Calculated properties

CuAl$_{2}$S$_{4}$, atomically thin sheet, two layers, turned 180°, S over S
functional: PBE+D3
calculated energy band gap: 0.00 eV

MgAu$_{3}$ [P6$_{3}$/mmc]
functional: MACE-MPA-0 (machine-learned potential)
atomic volume: 17.9 Å³ per atom
experiment: MgAu3 (Cmcm): volume = 16.92 Å³/atom (diffraction)

Sc$_{2}$ZrAs$_{2}$SeS [Pmmm], 1 + 1 superlattice
functional: r2SCAN
density of states within about 0.4 eV of the Fermi energy: 0.329 states/eV per atom

WS$_{2}$ [P6$_{3}$/mmc]
functional: optB88-vdW
Hill shear modulus: 39.78 GPa
Hill Young's modulus E$_{H}$: 97.59 GPa
stiffness matrix element C11: 238.2 GPa
stiffness matrix element C12: 56.12 GPa
stiffness matrix element C13: 11.36 GPa
stiffness matrix element C33: 52.27 GPa
experiment: WS2 (P63/mmc): Young's modulus = 302.4 GPa (monolayer)

RbNaLi2Se4 [P-6m2], 1 + 1 superlattice
functional: HSE06@PBE
calculated energy band gap: 1.47 eV

Ti$_{2}$Cr$_{2}$CN$_{3}$ [Cmmm], 1 + 1 superlattice
functional: PBEsol
atomic volume: 8.9 Å³ per atom

MoSiC2 [P63mc]
functional: PW91
atomic volume: 11.8 Å³ per atom

As2FeGaO6 [R3m]
functional: LDA
remark: not the ground state; doubtful
hole effective mass (harmonic mean over directions): 2.180 m₀